Computed values

Within GGA-PBE, HfSiO4 (space group Cmmm) (+1.2% biaxial strain in the (100) plane) is found to have a lattice constant a of 6.330 Å, a lattice constant b of 6.642 Å, a lattice constant c of 3.007 Å, a density of 7.108 g/cm³, a mean distance to the nearest neighbour of 1.867 Å and a shortest distance from Si to its first shell of neighbours of 1.774 Å. Measurements on unstrained HfSiO4 (hafnon, zircon type, I41/amd) find a density of 7 g/cm³.
WZ GaAs was studied in r²SCAN, where its lattice constant a equals 3.994 Å, its lattice constant c equals 6.588 Å, its density equals 5.277 g/cm³ and its mean distance to the nearest neighbour equals 2.451 Å. Experimentally, GaAs (P63mc) has a = 3.989, c = 6.564 Å (powder). Experimentally, GaAs (F-43m) has a density of 5.32 g/cm³ (semi-insulating).
Hf2ZrVSe8 (space group P-3m1) (-1% biaxial strain in the (0001) plane) was studied in PBE+D3(BJ), where its lattice constant a equals 3.613 Å, its lattice constant c equals 23.95 Å, its density equals 6.936 g/cm³, its mean distance to the nearest neighbour equals 2.624 Å, its shortest distance from Se to its first shell of neighbours equals 2.535 Å and its longest distance from Se to its first shell of neighbours equals 2.663 Å.
Within r2SCAN+rVV10, WMo₃Te₈ (space group #44) (at 1.5 gigapascals) is found to have a lattice constant a of 3.522 Å, a lattice constant b of 27.75 Å, a lattice constant c of 6.102 Å, a density of 8.309 g/cm³, a mean distance to the nearest neighbour of 2.716 Å and a shortest distance from W to its first shell of neighbours of 2.716 Å.
Within GGA-PBE, NaAuHg (space group P-6m2) is found to have a lattice constant a of 4.914 Å, a lattice constant c of 3.315 Å, a density of 10.07 g/cm³ and a mean distance to the nearest neighbour of 2.987 Å.
Within GGA-PBE, a free-standing 2D crystal of SnPtS₃Se (+6% uniaxial strain along the shortest lattice vector) is found to have a lattice constant a of 3.905 Å, a lattice constant b of 6.291 Å, a mean distance to the nearest neighbour of 2.464 Å, a height between the outermost atoms of 2.738 Å, a shortest distance from Se to its first shell of neighbours of 2.545 Å and a longest distance from Se to its first shell of neighbours of 2.703 Å.
Within GGA-PBEsol, Ru5CuAl6 (space group Cmmm) is found to have a lattice constant a of 5.953 Å, a lattice constant b of 17.70 Å, a lattice constant c of 3.002 Å, a density of 7.673 g/cm³, a mean distance to the nearest neighbour of 2.550 Å and a shortest distance from Al to its first shell of neighbours of 2.536 Å.
cubic PbZrO₃ (space group #221) was studied in GGA-PBE, where its lattice constant a equals 4.187 Å, its density equals 7.835 g/cm³ and its mean distance to the nearest neighbour equals 2.267 Å. Experimentally, it has a = 4.161 Å (cubic perovskite, 520 K) and a density of 7.9826 g/cm³ (cubic perovskite, 520 K, X-ray density from lattice constant).
GaBP₂ (space group #156) ((0001) in-plane biaxial strain of +1%) was studied in GGA-PBEsol, where its lattice constant a equals 3.526 Å, its lattice constant c equals 5.899 Å, its density equals 3.724 g/cm³, its mean distance to the nearest neighbour equals 2.085 Å, its shortest distance from B to its first shell of neighbours equals 1.978 Å and its longest distance from B to its first shell of neighbours equals 2.124 Å.
PbGe₄Se₃Te₂ (space group #160) was studied in r²SCAN, where its lattice constant a equals 4.108 Å, its lattice constant c equals 54.48 Å, its density equals 6.194 g/cm³, its mean distance to the nearest neighbour equals 2.768 Å, its shortest distance from Ge to its first shell of neighbours equals 2.682 Å and its longest distance from Ge to its first shell of neighbours equals 3.238 Å.
Within rev-vdW-DF2, Mo₂S₂TeSe (space group #156) (uniaxially strained by +0.5% along [112̄0]) is found to have a lattice constant a of 3.292 Å, a lattice constant c of 25.70 Å, a density of 6.352 g/cm³, a mean distance to the nearest neighbour of 2.491 Å, a shortest distance from Te to its first shell of neighbours of 2.714 Å and a longest distance from Te to its first shell of neighbours of 2.718 Å.
Within GGA-PBEsol, β-Si3N4 (space group P63/m) (+0.5% biaxial strain in the (0001) plane) is found to have a lattice constant a of 7.665 Å, a lattice constant c of 2.905 Å, a density of 3.152 g/cm³, a mean distance to the nearest neighbour of 1.741 Å, a shortest distance from Si to its first shell of neighbours of 1.740 Å and a longest distance from Si to its first shell of neighbours of 1.747 Å. Experiment gives unstrained Si3N4 (β (hP14), P63/m) a = 7.608, c = 2.911 Å. Experiment gives unstrained Si3N4 (β, hexagonal, P63/m) a density of 3.19 g/cm³ (theoretical density).
ScIn₂AlO₆ (space group #8) (uniaxially strained by +1% along [100]) was studied in GGA-PBE, where its lattice constant a equals 13.24 Å, its lattice constant b equals 3.266 Å, its lattice constant c equals 6.226 Å, its density equals 5.020 g/cm³, its mean distance to the nearest neighbour equals 1.958 Å and its shortest distance from In to its first shell of neighbours equals 2.013 Å.
Within GGA-PBE, YSc3AlN5 (space group R3m) is found to have a lattice constant a of 3.202 Å, a lattice constant c of 39.03 Å, a density of 4.613 g/cm³ and a mean distance to the nearest neighbour of 2.242 Å.
ilmenite LiNbO₃ was studied in r²SCAN, where its lattice constant a equals 5.209 Å, its lattice constant c equals 14.22 Å, its density equals 4.408 g/cm³ and its mean distance to the nearest neighbour equals 1.936 Å. When it is measured, a = 5.212, c = 14.356 Å (powder, Powder X-ray Rietveld refinement). When LiNbO3 (trigonal, R3c) is measured, the density is 4.64 g/cm³ (X-ray density).
Within GGA-PBE, CrFe3O6 (space group R3) is found to have a lattice constant a of 5.026 Å, a lattice constant c of 13.82 Å, a density of 5.199 g/cm³ and a mean distance to the nearest neighbour of 1.941 Å.
SiGa (space group I-4m2) was studied in LDA, where its lattice constant a equals 4.921 Å, its lattice constant c equals 2.663 Å, its density equals 5.038 g/cm³, its mean distance to the nearest neighbour equals 2.549 Å and its shortest distance from Ga to another atom equals 2.549 Å.
Within GGA-PBE, HfWSiPd (space group #47) (at 5 gigapascals) is found to have a lattice constant a of 3.453 Å, a lattice constant b of 4.199 Å, a lattice constant c of 4.340 Å, a density of 13.11 g/cm³, a mean distance to the nearest neighbour of 2.718 Å and a shortest distance from W to its first shell of neighbours of 2.718 Å.
Within GGA-PBEsol, LaYO₃ (space group #167) (at 3 gigapascals) is found to have a lattice constant a of 5.989 Å, a lattice constant c of 14.27 Å, a density of 6.198 g/cm³, a mean distance to the nearest neighbour of 2.229 Å and a mean distance from the Y site to its 6 nearest neighbours of 2.214 Å.
Na6ZnSn2 (space group C2/m) (-0.8% biaxial strain in the (010) plane) was studied in r²SCAN, where its lattice constant a equals 9.921 Å, its lattice constant b equals 5.459 Å, its lattice constant c equals 9.211 Å, its density equals 2.963 g/cm³, its mean distance to the nearest neighbour equals 2.961 Å and its shortest distance from Zn to its first shell of neighbours equals 2.558 Å. In experiments on Na6ZnSn2 (C2/m), a = 10.077, b = 5.473, c = 9.316 Å (single crystal, 293 K, single-crystal X-ray diffraction, on the paper's own axes).
Within GGA-PBE, Fe₂CuNi₅ (space group #47) is found to have a lattice constant a of 3.507 Å, a lattice constant b of 3.580 Å, a lattice constant c of 7.184 Å, a density of 8.627 g/cm³, a mean distance to the nearest neighbour of 2.493 Å and a shortest distance from Cu to its first shell of neighbours of 2.506 Å.
Within GGA-PBEsol, CsBrF₆ (space group #148) (uniaxially strained by -0.75% along [0001]) is found to have a lattice constant a of 7.983 Å, a lattice constant c of 7.932 Å, a density of 3.719 g/cm³, a mean distance to the nearest neighbour of 2.038 Å, a shortest distance from Cs to its first shell of neighbours of 3.141 Å and a longest distance from Cs to its first shell of neighbours of 3.241 Å. Measurements on unstrained CsBrF6 (R-3) find a = 7.799, c = 7.963 Å (diffraction).
Si3Sn (space group P-4m2) (-0.8% biaxial strain in the (001) plane) was studied in GGA-PBE, where its lattice constant a equals 4.030 Å, its lattice constant c equals 5.827 Å, its density equals 3.561 g/cm³, its mean distance to the nearest neighbour equals 2.447 Å, its shortest distance from Sn to its first shell of neighbours equals 2.574 Å and its longest distance from Sn to its first shell of neighbours equals 2.574 Å.
Within PBE+U, K₂MnV₂O₇ (space group #113) is found to have a lattice constant a of 8.756 Å and a lattice constant c of 5.681 Å. Experiment gives it a = 8.609, c = 5.537 Å (single crystal, single-crystal X-ray diffraction).
ZnO (uniaxially strained by -1% along [112̄0]) was studied in GGA-PBE, where its lattice constant a equals 3.290 Å, its lattice constant c equals 5.320 Å, its density equals 5.461 g/cm³, its mean distance to the nearest neighbour equals 2.001 Å, its shortest distance from Zn to its first shell of neighbours equals 2.001 Å and its longest distance from Zn to its first shell of neighbours equals 2.009 Å. As measured, unstrained ZnO (P63mc) has a density of 5.6 g/cm³ (pigment). As measured, unstrained ZnO (wurtzite, P63mc) has a = 3.249, c = 5.204 Å.
CoNiSi₂ (space group #4) was studied in GGA-PBE, where its lattice constant a equals 4.459 Å, its lattice constant b equals 4.466 Å, its lattice constant c equals 4.468 Å, its density equals 6.487 g/cm³, its mean distance to the nearest neighbour equals 2.338 Å and its β of the conventional cell equals 90.29 °.
Within GGA-PBEsol, MgZn₃O₄ (space group #160) (uniaxially strained by +3% along [11̄00]) is found to have a lattice constant a of 3.291 Å, a lattice constant c of 31.29 Å, a density of 4.944 g/cm³, a mean distance to the nearest neighbour of 1.976 Å, a shortest distance from Mg to its first shell of neighbours of 1.970 Å and a longest distance from Mg to its first shell of neighbours of 1.980 Å.
Within rev-vdW-DF2, Si₄C₃Ge (space group #156) is found to have a lattice constant a of 3.044 Å, a lattice constant c of 13.35 Å, a density of 3.426 g/cm³, a mean distance to the nearest neighbour of 1.956 Å, a shortest distance from Si to its first shell of neighbours of 1.873 Å and a longest distance from Si to its first shell of neighbours of 1.901 Å.
Within GGA-PBE, AlGa₃O₆ (space group #146) ((0001) in-plane biaxial strain of +3%) is found to have a lattice constant a of 5.151 Å, a lattice constant c of 13.26 Å, a density of 5.431 g/cm³, a mean distance to the nearest neighbour of 1.962 Å, a shortest distance from O to its first shell of neighbours of 1.933 Å and a longest distance from O to its first shell of neighbours of 2.154 Å.
Ga8P7As (space group R3) (-1% biaxial strain in the (0001) plane) was studied in GGA-PBEsol, where its lattice constant a equals 9.358 Å, its lattice constant c equals 11.62 Å, its density equals 4.800 g/cm³, its mean distance to the nearest neighbour equals 2.331 Å, its shortest distance from P to its first shell of neighbours equals 2.320 Å and its longest distance from P to its first shell of neighbours equals 2.400 Å.
Pb₂ZnTe₃ (space group #139) was studied in GGA-PBE, where its lattice constant a equals 4.559 Å, its lattice constant c equals 18.59 Å, its density equals 7.418 g/cm³ and its mean distance to the nearest neighbour equals 2.919 Å.
β-FeB (spin-polarized, FM) was studied in GGA-PBE, where its lattice constant a equals 5.439 Å, its lattice constant b equals 2.949 Å, its lattice constant c equals 4.004 Å, its density equals 6.893 g/cm³ and its mean distance to the nearest neighbour equals 1.968 Å. As measured, FeB (Pnma) has a = 5.51, b = 2.95, c = 4.06 Å (powder, room-temperature XRD, on the paper's own axes) and a density of 6.75 g/cm³.